HSE06 gives oxygen vacancy (V_O) in the vicinity of the Si4O5N2/Si(001) interface (0.3 Å into the amorphous Si4O5N2 from interface 1, total charge 0, reaction: Si-Si + HF → Si-F + H-Si) (remark: one path at one site in one model; not checked against measurements) a reverse barrier of 2.77 eV. LDA predicts that yttrium–titanium co-doped tetragonal HfO2 (P42/nmc), on 6.25% and 3.12% of cation sites respectively, with 1.56% of O sites vacant as compensation (fully relaxed, single Hf29Y2TiO63 SQS) (remark: not checked against measurements) has a shortest edge of the pseudocubic cell of 5.028 Å, a middle edge of the pseudocubic cell of 5.028 Å and a longest edge of the pseudocubic cell of 5.075 Å. HSE06 on r2SCAN geometries gives SiGe (space group F-43m) doped with P to 1.5×10²¹ cm⁻³ (6.25% substitution of Si) (atomically ordered alloy, neutral dopants on a regular lattice, r2SCAN cell of the dopant-free crystal, SOC off) (remark: not checked against measurements) a band velocity relative to the undoped band's (corrected for the array's band folding, at the Fermi surface) of 0.98, a spectral weight kept by the unfolded band (at the Fermi surface) of 87 %, a share of the band on P (at the Fermi surface) of 8.4 % and a share of the band on the replaced atom before doping (at the Fermi surface) of 3.0 %. transition-state theory on optB88-vdW//r2SCAN+rVV10 gives the reaction [C2H3O2]* + Ta(NMe2)5 → NMe2* + [C2H3O2]Ta(NMe2)4 (Ta(NMe2)5 = pentakis(dimethylamido)tantalum) at a full inhibitor layer of acetic acid (bound by AcOH + OH* → C2H3O2* + H2O; 3.4 per nm²), less one molecule per cell, on a-SiO2 slab with 4.1 surface OH per nm² (in-plane cell area 1.45 nm², pressure of the gas 10 Pa) (remark: not checked against measurements; an unconfirmed saddle; one patch of a glass that a learned potential made; the slab has a lower form; with estimated vibrations) a log10 of the rate constant of the reaction from the adsorbed state in s⁻¹ (250 °C) of -0.4. B3LYP-D4/C-PCM with no outer waters predicts that [Sn(H3SiO4)(OH)3(H2O)2] in aqueous solution (distorted octahedral, singlet, ligand bound by 1 O, protonated at O ×3; ligand, in any protonation state: silicate) has a O-H bond length of the most positive H of 0.973 Å, a zero-point energy of 360.6 kJ/mol and a coordination number of Sn of 6. scalar-relativistic MP2 predicts that the nitrogen–bromine neutral-atom pair in isolation (lowest-energy electronic solution found, head-on encounter, energy as ECM) (remark: not checked against measurements) has a distance of closest approach (at 1 eV) of 1.400 Å, a distance of closest approach (at 3 eV) of 1.334 Å, a distance of closest approach (at 10 eV) of 1.204 Å, a distance of closest approach (at 30 eV) of 1.040 Å, a distance of closest approach (at 100 eV) of 0.824 Å and a distance of closest approach (at 300 eV) of 0.603 Å. LAK on r2SCAN geometries gives an In atom (neighbours O at 2.05, 2.05, 2.13, 2.33 and 2.34 Å; nearest metal Zn at 2.91 Å; 7.47 Å from the defect) at an O vacancy holding one H (charge 0; as H on metal; the missing O was bonded to 1 In, 1 Ga and 1 Zn; nearest metals Zn at 1.4 Å, Ga at 2.0 Å, In at 3.0 Å, In at 3.2 Å and Ga at 3.3 Å) in a-InGaZnO4 obtained at a quenching rate of 270 K ps⁻¹ (remark: a learned potential made the glass; it may ionize in a larger cell; this form is never the stable one in HSE06) a net s spin on the atom (in its PAW sphere) of 0.004 electrons, a net p spin on the atom (in its PAW sphere) of 0.001 electrons and a net d spin on the atom (in its PAW sphere) of 0.000 electrons. rev-vdW-DF2 predicts that one hafnium atom incorporated on the silicon sublattice in the outermost plane of the silicon-terminated (011) face of PtSi (lattice parameters b < a < c) (remark: this method missed its lab check on pure metals) has a substitution energy (Hf taken from solid Hf, Si returned to solid Si) of 0.31 eV and a segregation energy (from the like site 5.1 Å deep, negative if this site is favored) of 0.14 eV. optB86b-vdW on r2SCAN geometries gives Ni on Nb's site in Nb2N (space group P-31m) (rich limits set by the pure elements or spontaneous vacancies, ignoring other compounds) (remark: not checked against measurements) a solution energy (Nb-rich, Ni from bulk Ni) of 2.34 eV and a solution energy (N-rich, Ni from bulk Ni) of 0.76 eV. transition-state theory on ωB97M-V//r2SCAN+rVV10 predicts that the reaction GeH4(g) + Cl* → H* + GeH3Cl(g) (exchange with a surface group; the two bonds swap partners) at a surface Si atom on chlorine-passivated silicon (001) surface with 2×1 periodicity (2.36 nm² simulation cell) (remark: not checked against measurements) has a log10 of the rate of crossing the barrier in s⁻¹ (from the gas at 1 Torr, per free site, 400 °C) of -8.9, a log10 of the rate of crossing the barrier in s⁻¹ (from the gas at 1 Torr, per free site, 600 °C) of -6.1, a log10 of the rate of crossing the barrier in s⁻¹ (from the gas at 1 Torr, per free site, 800 °C) of -4.3 and a log10 of the rate of crossing the barrier in s⁻¹ (from the gas at 1 Torr, per free site, 1000 °C) of -3.0. transition-state theory on optB88-vdW//r2SCAN+rVV10 gives tetrakis(dimethylamido)hafnium adsorbed on a full inhibitor layer of N,N-dimethylaniline (bound by PhNMe2 → C8H10N* + ½ H2; 1.9 per nm²) on bare (0001) face of ruthenium (1.57 nm² periodic slab model) (remark: not checked against measurements; with estimated vibrations) a Arrhenius activation energy of molecular desorption (250 °C) of 0.94 eV, a log10 of the rate constant of molecular desorption in s⁻¹ (150 °C) of 7.9, a log10 of the rate constant of molecular desorption in s⁻¹ (250 °C) of 10.0 and a log10 of the rate constant of molecular desorption in s⁻¹ (350 °C) of 11.5. r2SCAN gives a nearest-neighbor H_{i}–Ca_{Ga} pair in β-Ga2O3 (charge 0, at a 6-fold site of Ga, C1 symmetry, local vibrational mode: the highest of 3, mainly a stretch of O-H) (remark: rough, as the stretch pulls hard on its neighbours) a harmonic wavenumber of 2934 cm-1, a harmonic wavenumber (80-site cell, one k-point) of 2900 cm-1, a harmonic wavenumber (D in place of the defect's H) of 2144 cm-1 and a harmonic wavenumber (¹⁸O in place of ¹⁶O at an O 1.00 Å from the defect's H) of 2924 cm-1. r2SCAN+rVV10 predicts that the band of the bend of OH bonded to two Al and Hf (the lower in wavenumber of 2 such; 2 modes per cell) at the reacting site before the step O-H* + O-HfCl3* → (O)2HfCl2* + HCl (earlier: HfCl4 binds at O-H and loses Cl as HCl) on hydroxylated α-Al2O3(0001), with 15.3 bridging OH per nm² (1.4 nm² cell) (remark: not checked against measurements) has an infrared intensity (per cell, field normal to the surface) of 10 km/mol. transition-state theory on rev-vdW-DF2//r2SCAN+rVV10 gives the reaction [C2H5O]* + Hf(MeCp)2Me(OMe) → Me* + [C2H5O]Hf(MeCp)2(OMe) (Hf(MeCp)2Me(OMe) = methoxo(methyl)bis(methylcyclopentadienyl)hafnium) at a full inhibitor layer of ethanol (bound by EtOH → C2H5O* + ½ H2; 4.7 per nm²) on bare (111) face of copper (in-plane cell area 1.48 nm², pressure of the gas 10 Pa) (remark: not checked against measurements; an unconfirmed saddle; the separated products may be too high; with estimated vibrations) a log10 of the net rate per site in s⁻¹, ignoring competing reactions (150 °C) of -13.1, a log10 of the net rate per site in s⁻¹, ignoring competing reactions (250 °C) of -11.0 and a log10 of the net rate per site in s⁻¹, ignoring competing reactions (350 °C) of -9.6. harmonic transition-state theory on r2SCAN+rVV10//rev-vdW-DF2 predicts that SiClI2(ads) → SiI2(ads) + Cl(ads) on Si-terminated RhSi(011) (MnP type, axes b < a < c) (remark: the same calculation in rev-vdW-DF2 missed its lab check on barriers; a reactant or product has no intact minimum) has a log10 of the backward rate constant in s⁻¹ (300 °C, per site at unit coverages) of 4.7. rev-vdW-DF2//r2SCAN+rVV10 gives MoO2Cl2 adsorbed on a full inhibitor layer of acetylacetone (enol) (bound by Hacac + OH* → C5H7O2* + H2O; 3.3 per nm²), less one molecule per cell, on amorphous HfO2 with 6.7 OH per nm² (1.19 nm² cell) (remark: not checked against measurements; includes a rearrangement of the surface; one patch of a glass that a learned potential made) a molecular adsorption energy (negative if bound) of -0.94 eV. harmonic transition-state theory on optB88-vdW//rev-vdW-DF2 predicts that the reaction Rh(acac)(CO)2* → Rh(CH3C(O)CHC(CH2)O)(CO)2* + H* on Rh(111) precovered with 5.1 H per nm² (1.57 nm² cell, acac: acetylacetonate) (remark: the same calculation in rev-vdW-DF2 missed its lab check on clean surfaces' barriers; may be too fast, as any rise to the separated fragments isn't counted) has a log10 of the forward rate constant in s⁻¹ (200 °C) of 8.6, a log10 of the forward rate constant in s⁻¹ (300 °C) of 9.2, a log10 of the forward rate constant in s⁻¹ (400 °C) of 9.7 and a log10 of the reaction probability per collision from the gas (300 °C, if the layer doesn't block it) of 0.0. PBE0-D3(BJ)/SMD//B3LYP-D4 gives the H3PO4-aided attack of water that breaks the Ge–Ge bond of the Ge cluster model GeH2(GeH3)-GeH3 in the aqueous phase (3 extra explicit H2O, [etchant] = 1 M, direct route, no adduct) (remark: this method missed its lab check; ωB97M-V's barriers for Ge and SiGe are far above those from measured etch rates) a Gibbs energy barrier at 25 °C (largest rise from the reactants or any minimum reached first) of 179.2 kJ/mol and a log10 of the Eyring rate per bond in s⁻¹ (25 °C, 1 mol/L of etchant) of -18.6. PBE0-D3(BJ)//ωB97X-D3(BJ) gives the gas-phase dissociative ionization e⁻ + GaMePh → GaMe + Ph⁺ + 2 e⁻ (remark: not checked against measurements) a thermochemical threshold energy at 0 K of 10.13 eV. PW6B95-D3(BJ)//ωB97X-D3(BJ) predicts that the product complex of the gas-phase reaction Hf(CH3O)(MeCp)2(CH3) + Si(NH2)4 → Hf(NHSi(NH2)3)(CH3O)(MeCp)(CH3) + MeCpH (singlet; second reactant: a molecular model of an amino group; surface modeled: silicon nitride; MeCpH: 1-methylcyclopentadiene) (remark: not checked against measurements) has an enthalpy at 298 K relative to the separated reactants of 11.0 kJ/mol. harmonic transition-state theory on RPBE//rev-vdW-DF2 predicts that MoF6* dissociation to MoF5* + F* on F/Mo(110) with an initial coverage of 10.7 F atoms/nm² (periodic surface cell of 1.12 square nanometres) (remark: the layer has a lower arrangement that the search missed; the layer rearranges into a higher form than its reference, and a lower one may exist; any barrier to entering the layer is left out; DFT didn't follow the whole path; may be too fast, as any rise to the separated fragments isn't counted) has a log10 of the reaction probability per collision from the gas (300 °C, if the layer doesn't block it) of -3.3. r2SCAN+SOC gives face-centered cubic Ir (remark: not checked against measurements) an electron-phonon coupling constant λ of 0.430, a transport electron-phonon coupling constant λ_tr of 0.488 and a logarithmic average phonon energy ω_log of 17.9 meV. As measured, it has an electron–phonon coupling constant of 0.34 (by McMillan's formula, inverted McMillan formula from Tc and the Debye temperature). HSE06 gives N substituting for S in an isolated 2H-WS2 monolayer biaxially compressed by 2% (remark: not checked against measurements) a formation energy when neutral (from N2 gas and α-S) of 1.93 eV. r2SCAN + T-matrix and Boltzmann transport gives a vanadium-for-Zn substitution in wurtzite ZnO (space group P63mc, no. 186) (q = +3, defect density 1×10²⁰ cm⁻³, without phonon-carrier scattering) (remark: this method missed its lab check on dopants that give free carriers; the longest shear waves are probably too slow) a mean phonon-defect scattering rate from the mass change alone (0.5 THz) of 0.00060 ns⁻¹ and a mean phonon-defect scattering rate from the mass change alone (1 THz) of 0.0089 ns⁻¹. HSE06-D3(BJ)//r2SCAN+rVV10 gives the etch step *Ga + *NH2 + HF(g) → *Ga-F + NH3(g) (HF turning NH2 into NH3; once the site has reacted with 1 HF) on GaN(10-10), with one OH on each top Ga and one H on each top N (0.99 nm² cell) (remark: not checked against measurements; a higher saddle may lie on the way; the saddle covers only a later part of the step; the saddle covers only part of the step) a reverse barrier (from the adsorbed products) of 1.03 eV. transition-state theory on optB88-vdW//r2SCAN+rVV10 (no better than guessing on published processes) predicts that the initial uptake of SiH3Cl with no inhibitor on bare Si(100), with buckled dimers (p(2×2)) versus dried amorphous SiO2, with strained, exposed Si and 1.4 free OH per nm² (precursor supplied at 10 Pa) (remark: r2SCAN+rVV10 missed its lab check on sticking probabilities; first steps on ideal surfaces, not a film's selectivity; one patch of a glass that a learned potential made; the limits are for a further step that takes 1 s or no time; the slab has a lower form; this approach missed its lab check on selectivity) has a lower limit of log10 of the uptake rate on bare Si over that on dried SiO2 (400 °C) of 1.1, a lower limit of log10 of the uptake rate on bare Si over that on dried SiO2 (500 °C) of 0.9, a lower limit of log10 of the uptake rate on bare Si over that on dried SiO2 (600 °C) of 0.1, a upper limit of log10 of the uptake rate on bare Si over that on dried SiO2 (400 °C) of 3.3, a upper limit of log10 of the uptake rate on bare Si over that on dried SiO2 (500 °C) of 2.8 and a upper limit of log10 of the uptake rate on bare Si over that on dried SiO2 (600 °C) of 1.7. r2SCAN+rVV10//rev-vdW-DF2 predicts that the splitting of adsorbed HCHO into adsorbed CH2 and one oxygen adatom on Si-terminated CoSi2(111) with silicon predeposited at an areal density of 16.1 atoms/nm² (periodic surface cell of 1.12 square nanometres) (remark: not checked against measurements) has a reaction energy (each species adsorbed separately) of 0.24 eV. r2SCAN-D4//ωB97X-D3(BJ) predicts that gaseous CuI (name: copper monoiodide) (remark: not checked against measurements) has an adiabatic electron affinity of 1.59 eV. B3LYP-D4/C-PCM predicts that the intermediate in the aqueous cleavage of the Si-N bond of Si(NH2)2(OH)-NHSiH3 (a cluster model of silicon nitride) by OH⁻ (1 further explicit water, etchant at 1 mol/L, associative path; at this point: adduct) has a Si-N distance (bond to the leaving group) of 1.761 Å. PBE0-D3(BJ)//ωB97X-D3(BJ) gives the gas-phase dissociative ionization e⁻ + InH3(NMe3) → InH2(NMe3) + H⁺ + 2 e⁻ (remark: not checked against measurements) a thermochemical threshold energy at 0 K of 16.69 eV. ωB97M-V//ωB97X-D3(BJ) predicts that the InH2 + F⁺ dissociation channel of the isolated, rearranged InH2F⁺ ion (remark: not checked against measurements) has a dissociation energy at 0 K of 14.29 eV. harmonic transition-state theory on RPBE//rev-vdW-DF2 gives the surface reaction CH2NCH2_ads → CH2NCH_ads + H_ads on NiSi(111), Ni/Si termination a log10 of the forward rate constant in s⁻¹ (200 °C) of 1.3, a log10 of the forward rate constant in s⁻¹ (300 °C) of 3.4, a log10 of the forward rate constant in s⁻¹ (400 °C) of 4.9 and a log10 of the backward rate constant in s⁻¹ (300 °C, per site at unit coverages) of 4.5.